Simulation summary

r2SCAN+rVV10 gives Ca5Ga2Sb6 (Pbam) a lattice thermal conductivity along the a axis at 300 K from the Boltzmann transport equation with r2SCAN of 1.30 W/(m·K), a b-axis κl at T = 300 K obtained by solving the BTE with the r²SCAN functional of 1.26 W/(m·K), a c-axis phonon thermal conductivity κph at T = 300 K (Boltzmann transport equation, r²SCAN meta-GGA) of 2.52 W/(m·K), a phonon MFP at 50% of cumulative κL at 300 K from the Boltzmann transport equation with r2SCAN of 19.2 nm, a directionally averaged lattice thermal conductivity κl at 300 K for a monoisotopic composition (Peierls–Boltzmann equation, r2SCAN) of 1.70 W/(m·K) and a r2SCAN BTE 4ph share of heat-carrying phonon scattering at T = 300 K of 7.3 %. DFT-r2SCAN gives Rb3AuGe4 (Pmmn, orthorhombic) a lattice thermal conductivity along the a axis at 300 K from the Boltzmann transport equation with r2SCAN of 0.44 W/(m·K), a b-axis κl at T = 300 K obtained by solving the BTE with the r²SCAN functional of 0.36 W/(m·K), a c-axis phonon thermal conductivity κph at T = 300 K (Boltzmann transport equation, r²SCAN meta-GGA) of 0.85 W/(m·K), a phonon MFP at 50% of cumulative κL at 300 K from the Boltzmann transport equation with r2SCAN of 14.9 nm, a directionally averaged lattice thermal conductivity κl at 300 K for a monoisotopic composition (Peierls–Boltzmann equation, r2SCAN) of 0.55 W/(m·K) and a r2SCAN BTE 4ph share of heat-carrying phonon scattering at T = 300 K of 15.0 %. DFT-r2SCAN gives Ga3AlN4 (Pm, monoclinic) a lattice thermal conductivity along the a axis at 300 K from the Boltzmann transport equation with r2SCAN of 126.38 W/(m·K), a b-axis κl at T = 300 K obtained by solving the BTE with the r²SCAN functional of 164.62 W/(m·K), a c-axis phonon thermal conductivity κph at T = 300 K (Boltzmann transport equation, r²SCAN meta-GGA) of 132.12 W/(m·K), a phonon MFP at 50% of cumulative κL at 300 K from the Boltzmann transport equation with r2SCAN of 607.7 nm, a directionally averaged lattice thermal conductivity κl at 300 K for a monoisotopic composition (Peierls–Boltzmann equation, r2SCAN) of 152.03 W/(m·K) and a r2SCAN BTE 4ph share of heat-carrying phonon scattering at T = 300 K of 3.0 %. In experiments on AgGaSe2 (I-42d), the thermal conductivity is 1.1 W/(m K) (single crystal, in the basal plane) and the thermal conductivity is 1 W/(m K) (single crystal, along c). DFT-r2SCAN predicts that chalcopyrite silver gallium selenide has a lattice thermal conductivity along the a axis at 300 K from the Boltzmann transport equation with r2SCAN of 0.84 W/(m·K), a b-axis κl at T = 300 K obtained by solving the BTE with the r²SCAN functional of 0.84 W/(m·K), a c-axis phonon thermal conductivity κph at T = 300 K (Boltzmann transport equation, r²SCAN meta-GGA) of 0.73 W/(m·K), a phonon MFP at 50% of cumulative κL at 300 K from the Boltzmann transport equation with r2SCAN of 7.5 nm, a directionally averaged lattice thermal conductivity κl at 300 K for a monoisotopic composition (Peierls–Boltzmann equation, r2SCAN) of 0.81 W/(m·K) and a r2SCAN BTE 4ph share of heat-carrying phonon scattering at T = 300 K of 34.2 %. DFT-r2SCAN predicts that CuIn3P2Te2 (P-4m2, tetragonal) has a lattice thermal conductivity along the a axis at 300 K from the Boltzmann transport equation with r2SCAN of 12.98 W/(m·K), a b-axis κl at T = 300 K obtained by solving the BTE with the r²SCAN functional of 12.98 W/(m·K), a c-axis phonon thermal conductivity κph at T = 300 K (Boltzmann transport equation, r²SCAN meta-GGA) of 7.83 W/(m·K), a phonon MFP at 50% of cumulative κL at 300 K from the Boltzmann transport equation with r2SCAN of 113.6 nm, a directionally averaged lattice thermal conductivity κl at 300 K for a monoisotopic composition (Peierls–Boltzmann equation, r2SCAN) of 11.43 W/(m·K) and a r2SCAN BTE 4ph share of heat-carrying phonon scattering at T = 300 K of 18.5 %. DFT-r2SCAN gives stannite CuZn2GaSe4 (I-42m, tetragonal) a lattice thermal conductivity along the a axis at 300 K from the Boltzmann transport equation with r2SCAN of 9.17 W/(m·K), a b-axis κl at T = 300 K obtained by solving the BTE with the r²SCAN functional of 9.17 W/(m·K), a c-axis phonon thermal conductivity κph at T = 300 K (Boltzmann transport equation, r²SCAN meta-GGA) of 9.94 W/(m·K), a phonon MFP at 50% of cumulative κL at 300 K from the Boltzmann transport equation with r2SCAN of 149.7 nm, a directionally averaged lattice thermal conductivity κl at 300 K for a monoisotopic composition (Peierls–Boltzmann equation, r2SCAN) of 9.59 W/(m·K) and a r2SCAN BTE 4ph share of heat-carrying phonon scattering at T = 300 K of 13.0 %. DFT-r2SCAN gives CdZnSeS (R3m) a lattice thermal conductivity along the a axis at 300 K from the Boltzmann transport equation with r2SCAN of 5.41 W/(m·K), a b-axis κl at T = 300 K obtained by solving the BTE with the r²SCAN functional of 5.41 W/(m·K), a c-axis phonon thermal conductivity κph at T = 300 K (Boltzmann transport equation, r²SCAN meta-GGA) of 5.76 W/(m·K), a phonon MFP at 50% of cumulative κL at 300 K from the Boltzmann transport equation with r2SCAN of 113.9 nm, a directionally averaged lattice thermal conductivity κl at 300 K for a monoisotopic composition (Peierls–Boltzmann equation, r2SCAN) of 5.62 W/(m·K) and a r2SCAN BTE 4ph share of heat-carrying phonon scattering at T = 300 K of 22.8 %. DFT-r2SCAN gives β-Ca3Al2N4 a lattice thermal conductivity along the a axis at 300 K from the Boltzmann transport equation with r2SCAN of 5.45 W/(m·K), a b-axis κl at T = 300 K obtained by solving the BTE with the r²SCAN functional of 5.50 W/(m·K), a c-axis phonon thermal conductivity κph at T = 300 K (Boltzmann transport equation, r²SCAN meta-GGA) of 6.41 W/(m·K), a phonon MFP at 50% of cumulative κL at 300 K from the Boltzmann transport equation with r2SCAN of 43.6 nm, a directionally averaged lattice thermal conductivity κl at 300 K for a monoisotopic composition (Peierls–Boltzmann equation, r2SCAN) of 5.84 W/(m·K) and a r2SCAN BTE 4ph share of heat-carrying phonon scattering at T = 300 K of 8.5 %. In the lab, Ba3GeO (Pnma) shows a thermal conductivity of 0.77 W/(m K) (polycrystal, 80.4% dense, 300 K, less the electrons' part, laser flash). DFT-r2SCAN gives Ba3GeO (Pnma, orthorhombic) a lattice thermal conductivity along the a axis at 300 K from the Boltzmann transport equation with r2SCAN of 1.05 W/(m·K), a b-axis κl at T = 300 K obtained by solving the BTE with the r²SCAN functional of 1.11 W/(m·K), a c-axis phonon thermal conductivity κph at T = 300 K (Boltzmann transport equation, r²SCAN meta-GGA) of 1.15 W/(m·K), a phonon MFP at 50% of cumulative κL at 300 K from the Boltzmann transport equation with r2SCAN of 9.4 nm, a directionally averaged lattice thermal conductivity κl at 300 K for a monoisotopic composition (Peierls–Boltzmann equation, r2SCAN) of 1.11 W/(m·K) and a r2SCAN BTE 4ph share of heat-carrying phonon scattering at T = 300 K of 10.8 %. r2SCAN+rVV10 predicts that MgPdTe (F-43m, cubic) (remark: without scattering by electrons; metallic, and in good metals electrons carry most of the heat; the lattice part leaves out scattering by electrons, so may be too high) has a lattice thermal conductivity along the a axis at 300 K from the Boltzmann transport equation with r2SCAN of 5.41 W/(m·K), a b-axis κl at T = 300 K obtained by solving the BTE with the r²SCAN functional of 5.41 W/(m·K), a c-axis phonon thermal conductivity κph at T = 300 K (Boltzmann transport equation, r²SCAN meta-GGA) of 5.41 W/(m·K), a directionally averaged lattice thermal conductivity κl at 300 K for a monoisotopic composition (Peierls–Boltzmann equation, r2SCAN) of 5.50 W/(m·K) and a r2SCAN Boltzmann-transport lattice thermal conductivity κl along the best-conducting direction at 300 K of 5.41 W/(m·K). r2SCAN+rVV10 predicts that germanium disulfide (P63mc, hexagonal) has a lattice thermal conductivity along the a axis at 300 K from the Boltzmann transport equation with r2SCAN of 13.08 W/(m·K), a b-axis κl at T = 300 K obtained by solving the BTE with the r²SCAN functional of 13.08 W/(m·K), a c-axis phonon thermal conductivity κph at T = 300 K (Boltzmann transport equation, r²SCAN meta-GGA) of 1.86 W/(m·K), a phonon MFP at 50% of cumulative κL at 300 K from the Boltzmann transport equation with r2SCAN of 36.0 nm, a directionally averaged lattice thermal conductivity κl at 300 K for a monoisotopic composition (Peierls–Boltzmann equation, r2SCAN) of 9.47 W/(m·K) and a r2SCAN BTE 4ph share of heat-carrying phonon scattering at T = 300 K of 3.9 %. r2SCAN+rVV10 gives BaSe2S (P-421m, tetragonal) a lattice thermal conductivity along the a axis at 300 K from the Boltzmann transport equation with r2SCAN of 1.38 W/(m·K), a b-axis κl at T = 300 K obtained by solving the BTE with the r²SCAN functional of 1.38 W/(m·K), a c-axis phonon thermal conductivity κph at T = 300 K (Boltzmann transport equation, r²SCAN meta-GGA) of 1.33 W/(m·K), a phonon MFP at 50% of cumulative κL at 300 K from the Boltzmann transport equation with r2SCAN of 14.0 nm, a directionally averaged lattice thermal conductivity κl at 300 K for a monoisotopic composition (Peierls–Boltzmann equation, r2SCAN) of 1.37 W/(m·K) and a r2SCAN BTE 4ph share of heat-carrying phonon scattering at T = 300 K of 10.1 %.